First-principles data

Calculations on Ag1 Cu2 Y6 [P-62m] with r2SCAN+rVV10 yield a net magnetic moment μ of 0.0 Bohr magnetons per atom. With r2SCAN+rVV10, we obtain for As2 Te4 Zr5 [R-3m] a net magnetic moment μ of 0.0 Bohr magnetons per atom. With r2SCAN, we obtain for Al10 O19 Si2 [Pm] a net magnetic moment μ of 0.0 Bohr magnetons per atom. With r2SCAN, we obtain for Cu16 Fe7 Mn1 Se32 Sn8 [I-42m] a net magnetic moment μ of 0.0 Bohr magnetons per atom. Calculations on Pd3 Te2 [Cmcm] with PBEsol yield a net magnetic moment μ of 0.0 Bohr magnetons per atom. Calculations on beta-CsPbIBr2 with r2SCAN+rVV10 yield a net magnetic moment μ of 0.0 Bohr magnetons per atom. Calculations on Ba2 Ni1 O6 Os1 [P-3m1] with r2SCAN (remark: the magnetic order is undecided) yield a net magnetic moment μ of 0.3 Bohr magnetons per atom. Experiment gives Ba2 Ni1 O6 Os1 (P-3m1) a saturation moment per atom of 0.071 μB (powder, 5 K, SQUID isothermal magnetization). Calculations on As1 Pd6 Sr2 [Fm-3m] with r2SCAN yield a net magnetic moment μ of 0.0 Bohr magnetons per atom.